Task: estimate the r²SCAN result for Te substituting for I in CsBa2PI2 (space group P-6m2) (1 in 8).
Answer: energy of substitution 1.3 eV

Q: What does vdW-DF-cx give for Sb_Se (site 2 of 3) in Ga3InTeSe3 (space group P3m1) (1 in 12) (remark: doubtful)?
A: The total spin magnetic moment of the cell is 0.333 Bohr magnetons and the largest local spin magnetic moment μ_spin is 0.152 Bohr magnetons.

Task: estimate the GGA-PBEsol result for Ge3Si3N8 (space group C2).
Answer: V/N 10 Å³/atom

Q: What does LDA give for the CoFeCaP2 (100) surface (space group I-4m2) (5.7 Å film) (remark: doubtful)?
A: The surface energy γ is 2.0 J/m².

Q: What does PET-OMat-S (machine-learned potential) give for V_Ag (q = 0) in BiAgK2Sb2 (space group P-4m2) (24-atom cell, from the pure elements)?
A: The E_form is 0.3 eV.

Task: estimate the GGA-PBEsol result for CuCo (space group Pmmn).
Answer: lowest q = 0 optical phonon frequency ν_opt (minus sign if imaginary) 137.4 cm⁻¹

Q: What does GGA-PBEsol give for Ge_Ga in GaZr2 (space group I4/mcm) (25% Ge)?
A: The D(E) averaged from about 0.4 eV below to about 0.4 eV above E_F is 0.865 states/eV per atom.

In experiments on bulk SrTiO3 (perovskite, I4/mcm), the band gap is 3.26 eV (single crystal, 3 K, optical absorption).
Q: What does GGA-PBEsol give for the tetragonal strontium titanate (100) surface (8.2 Å film)?
A: The calculated band gap E_g is 2.5 eV.